1T-TaS2 [P-3m1], +1.2% uniaxial strain along [11-20] | optB88-vdW | atomic volume 20 A^3/atom [experiment: unstrained TaS2 (Fmm2): volume 35.06 Å³/atom (diffraction)]
MnScAlS2Se2 [P1] | PET-OMat-S (machine-learned potential) | arithmetic mean of the Voigt and Reuss shear moduli 10.07 GPa | Hill Young's modulus EH 27.16 GPa | maximum zone-centre phonon frequency ω_max of the modelled cell 402.7 cm^-1 | Poisson's ratio (Voigt–Reuss–Hill average) 0.348 | longitudinal wave velocity of the polycrystalline aggregate 3.690 km/s | vt (polycrystal) 1.780 km/s
V10CoNi [C2/m] | DFT (PBEsol) | electronic density of states near the Fermi level (within about 0.4 eV) 1.179 states/eV per atom | arithmetic mean of the Voigt and Reuss shear moduli 62.85 GPa | Hill Young's modulus EH 171.6 GPa | maximum zone-centre phonon frequency ω_max of the modelled cell 311.9 cm^-1 | Poisson's ratio (Voigt–Reuss–Hill average) 0.365 | longitudinal wave velocity of the polycrystalline aggregate 6.493 km/s
ZrRhCuSi2 [I-4m2] | BEEF-vdW | atomic volume 15 A^3/atom
CdGaAlSTeSe2 [P1] | DFT-LDA (remark: doubtful: it includes the strain energy of another functional's geometry) | E_form -0.6 eV/atom
KTlBa2Br6 [R3] | DFT (PBEsol) | static dielectric constant κ 7
W8NbMo [P-1], -3% biaxial strain in the (001) plane | DFT (PBEsol) | wavenumber of the lowest-lying optical phonon at the Brillouin zone centre (negative if imaginary) 139.0 cm^-1
Nb2VFe3Ir3Ni3 [P-1] | DFT (r2SCAN) (remark: doubtful) | atomic volume 13 A^3/atom
Ga2Se3 [I41md], +1.2% biaxial strain in the (001) plane | r2SCAN+D3(BJ)-ATM | ε∞ (isotropic average) 5.416 | polarization-averaged long-wavelength refractive index 2.327 | ne − no -0.082 [experiment: unstrained Ga2Se3 (F-43m): refractive index 2.7 (Wemple-DiDomenico fit to the index from reflectance below the gap); unstrained Ga2Se3 (phase not stated): electronic permittivity 8.9]
La3Bi6SbAs2 [C2/m] | DFT (r2SCAN) | bulk elastic modulus 58 GPa
AlB3P2Sb2 [Cmm2], pressure: 6 GPa | DFT (PBEsol) | atomic volume 16 A^3/atom
Mg3IrGa3Ge2 [P-62m] | DFT (PBEsol) | calculated band gap 0.0 eV
HfNi5 [Cmmm], -1.5% equibiaxial strain in (100) | DFT (PBEsol) (remark: without LO-TO splitting) | top zone-centre optical mode 277 cm^-1
GaNbO4 [I-4], at the lattice parameters of GaVO4 | DFT (r2SCAN) | static dielectric constant κ 5
CaPdAuP2 [I-4m2] | hybrid DFT (HSE06) | atomic volume 18 A^3/atom
W3Zn2CdIn6 [Fmmm] | hybrid DFT (HSE06) | E_form 0.4 eV/atom
Cu3AsSe4 [P-43m] | DFT (r2SCAN) | E_form -0.2 eV/atom [experiment: Cu3AsSe4 (I-42m): formation enthalpy -150 kJ/mol, or -0.19 eV per atom (at 298 K, by electromotive force measurements)]
K3AuSeS [R3c] | DFT (PBEsol) | atomic volume 32 A^3/atom
ZrAu4Zn3 [P4/mmm] | PET-OMAD-S (machine-learned potential) | wavenumber of the lowest-lying optical phonon at the Brillouin zone centre (negative if imaginary) 28.29 cm^-1
ordered Ga0.25Al0.75N [C2/m] | hybrid DFT (HSE06) | calculated minimum vertical band gap 4.907 eV [experiment: Ga0.25Al0.75N (alloy, wurtzite, P63mc): band gap 5.25 eV (film, 300 K, deep-UV photoluminescence)]
KInCl3 [R3], (0001) biaxial strain, ε∥ = +1%, ε⊥ = 0 | DFT (PBEsol) | static dielectric constant κ 10
LaLiOSe [P4/nmm] | r2SCAN+D3(BJ) | atomic volume 19 A^3/atom
Ta3Nb5 [P4/mmm] | PET-MAD-S 1.6 (machine-learned potential) | wavenumber of the lowest-lying optical phonon at the Brillouin zone centre (negative if imaginary) 35.55 cm^-1
CaZrIr2Al [I-4m2] | hybrid DFT (HSE06) | bulk elastic modulus 128 GPa
NbO-type WN, +1% equibiaxial strain in (001) | hybrid DFT (HSE06) | electronic density of states near the Fermi level (within about 0.2 eV) 0.206 states/eV per atom | E_strain 6.726 meV per atom | mean in-plane stress (negative in compression) 9.333 GPa
Ag2NiSnS4 [Fmm2] | PBEsol+DMFT | highest long-lived on-site d-electron moment in the paramagnetic (PM) phase 0.461 μ_B | largest instantaneous d-electron local moment 1.057 μ_B | quasiparticle mass enhancement factor m*/mb 1.556
CaInAlGe2 [P3m1] | hybrid DFT (HSE06) | calculated band gap 0.0 eV
ErCoAg [Imma] | PET-OMat-S (machine-learned potential) | E_form -0.1 eV/atom
K2TaBiO6 [Fm-3m] | DFT (PBEsol) | arithmetic mean of the Voigt and Reuss shear moduli 101.4 GPa | Hill Young's modulus EH 248.8 GPa | Poisson's ratio (Voigt–Reuss–Hill average) 0.227 | longitudinal wave velocity of the polycrystalline aggregate 6.436 km/s | vt (polycrystal) 3.823 km/s
InAlSe3 [C2/m], pressure: 6 GPa | HSE06+D3(BJ) | calculated minimum vertical band gap 1.355 eV
Y2CuAl [Fm-3m] | DFT-LDA | atomic volume 21 A^3/atom
ordered CdBr0.25Cl1.75 [Pm] | r2SCAN+D4 | CBM effective mass 0.37 mₑ